Simulation summary

1. tetragonal BaPt<sub>2</sub>S<sub>3</sub> [P4<sub>1</sub>2<sub>1</sub>2]: SevenNet-l3i5 (machine-learned potential) cell volume per atom 25 Å3/atom [measured: volume 23.55 Å³/atom (diffraction)]
2. tetragonal Sn<sub>2</sub>CGe [P-4m2], at 6 gigapascals: PET-OMAD-S (machine-learned potential) (remark: without LO-TO splitting) ω<sub>max</sub>(Γ) 531 cm⁻¹
3. tetragonal Pb<sub>2</sub>TiNbO<sub>6</sub> [P4/mmm]: AM05 (remark: doubtful) largest on-site spin moment 0.003 μ_B
4. orthorhombic In<sub>2</sub>GaSb<sub>3</sub> [Imm2]: r2SCAN meta-GGA arithmetic mean of the Voigt and Reuss shear moduli 25.13 GPa, VRH-averaged elastic modulus E 63.71 GPa, polycrystalline Poisson's ratio ν (Hill average) 0.267, Vickers hardness H<sub>V</sub> from an empirical formula 3.795 GPa, polycrystalline P-wave velocity 3.767 km/s, polycrystalline transverse sound velocity 2.123 km/s
5. tetragonal In<sub>3</sub>GaS<sub>4</sub> [I422], at 0.5 gigapascals: r2SCAN meta-GGA cell volume per atom 24 Å3/atom
6. beta-MoGe2 [I4/mmm]: PET-OMat-S (machine-learned potential) (remark: without LO-TO splitting) ω<sub>max</sub>(Γ) 242 cm⁻¹
7. rhombohedral ScAsSe<sub>2</sub>Te [R3m]: PBE+D3(BJ) formation energy from the elements -0.8 eV/atom
8. Rb₂PbPBr [Cmmm, orthorhombic]: PET-OMAD-S (machine-learned potential) cell volume per atom 37 Å3/atom
9. Na2LiAlH6 [Fm-3m], +2% uniaxial strain along [110], other dimensions held: HSE06@PBE theoretical lowest direct band-gap energy E<sub>dir</sub> 3.846 eV
10. D1a WNi<sub>4</sub>: r2SCAN meta-GGA (remark: doubtful: it includes the strain energy of another functional's geometry) formation energy from the elements -0.1 eV/atom
11. CuC5N3H4S [P21], at 4 GPa: r2SCAN+rVV10 cell volume per atom 10 Å3/atom
12. trigonal HfSnS<sub>4</sub> [P3m1], -1% (0001) biaxial strain: DFT (PBE) conduction-band effective mass 0.52 mₑ
13. orthorhombic AuHg<sub>3</sub>O<sub>2</sub> [Pmma], constrained to the TlHg<sub>3</sub>O<sub>2</sub> lattice: PBE+D3(BJ) average distance from each atom to its closest neighbor 2.196 angstrom, Au-site bond length averaged over the 2 nearest neighbours 1.997 angstrom
14. rhombohedral Mg<sub>2</sub>ZrSiO<sub>6</sub> [R3]: DFT (PBE) conduction-band effective mass 0.92 mₑ
15. orthorhombic AgInSn [Imm2]: DFT (PBEsol) cell volume per atom 22 Å3/atom
16. Li2HfMoO6 [R3]: DFT (PBEsol) lattice parameter a 5.147 angstrom, c 13.77 angstrom, ρ 6.062 g/cm^3, average distance from each atom to its closest neighbor 1.941 angstrom, shortest O–X distance (X in the first shell) 1.843 angstrom, first-shell O bond distance (max.) 2.175 angstrom
17. monoclinic Cd<sub>4</sub>HgZnS<sub>6</sub> [Cm]: Stillinger-Weber (force field) bulk elastic modulus 64 GPa
18. tetragonal TaNb<sub>2</sub>PO<sub>10</sub> [P-4]: DFT (PBEsol) cell volume per atom 13 Å3/atom
19. orthorhombic MgSnTa<sub>2</sub>O<sub>8</sub> [Amm2], +1% (010) biaxial strain: DFT (PBE) orientationally averaged effective hole mass (harmonic average) 1.522 mₑ, strain energy E<sub>s</sub> 1.191 meV atom⁻¹, mean biaxial stress (tension positive) 1.496 GPa
20. rhombohedral BaSrNI [R3m]: revTPSS conduction-band effective mass 0.55 mₑ
21. α-Sr<sub>3</sub>P<sub>2</sub>O<sub>8</sub> [R-3m]: r2SCAN meta-GGA orientationally averaged effective hole mass (harmonic average) 2.090 mₑ
22. CuTaS3 [Pnma], +2.4% biaxial strain in the (001) plane, other dimensions held: PW91 orientationally averaged effective hole mass (harmonic average) 1.186 mₑ
23. rhombohedral MgFeO<sub>3</sub> [R-3]: LAK (remark: doubtful: the average over energy may be far from the value at the Fermi level itself, and can even change the other way) N(E) within ~0.2 eV of E<sub>F</sub> 0.579 states/eV per atom
24. orthorhombic HfTi<sub>3</sub>V<sub>2</sub>N<sub>6</sub> [Pmm2]: DFT-LDA N(E) within ~0.4 eV of E<sub>F</sub> 0.548 states/eV per atom
25. hexagonal lithium chloride (LiCl) [P6<sub>3</sub>mc], +1.6% strain along [0001], no Poisson relaxation: DFT (PBE) average distance from each atom to its closest neighbor 2.395 angstrom, shortest Li–X distance (X in the first shell) 2.395 angstrom, first-shell Li bond distance (max.) 2.409 angstrom
26. rhombohedral Y<sub>3</sub>AsSe<sub>3</sub> [R3m]: DFT (PBEsol) N(E) within ~0.2 eV of E<sub>F</sub> 0.836 states/eV per atom
27. NbRuCo [Imma], +2% biaxial strain in the (100) plane, other dimensions held: DFT (PBEsol) N(E) within ~0.2 eV of E<sub>F</sub> 1.435 states/eV per atom, strain energy E<sub>s</sub> 20.24 meV atom⁻¹, mean biaxial stress (tension positive) 11.14 GPa
28. MgSnGe2Sb4 [Cm]: SCAN N(E) within ~0.2 eV of E<sub>F</sub> 0.361 states/eV per atom
29. tetragonal Fe<sub>2</sub>PtPd [P4/mmm], -1% (100) biaxial strain: EAM (force field) cell volume per atom 13 Å3/atom
30. WMo2 [P-3m1]: PET-OMAD-S (machine-learned potential) lowest zone-center optical phonon frequency (negative if imaginary) 173.2 cm⁻¹
31. monoclinic SnGeSi<sub>2</sub>O<sub>8</sub> [C2], +1.2% (100) biaxial strain: DFT (PBE) conduction-band effective mass 0.65 mₑ
32. rhombohedral scandium orthoaluminate (ScAlO<sub>3</sub>) [R-3], R3-ordered, unlike-pair fraction 36%: DFT (PBEsol) ρ 3.943 g/cm^3, average distance from each atom to its closest neighbor 1.957 angstrom, lattice parameter a 5.057 angstrom, c 27.38 angstrom [measured: ScAlO3 (perovskite, Pnma): density 4.28 g/cm³]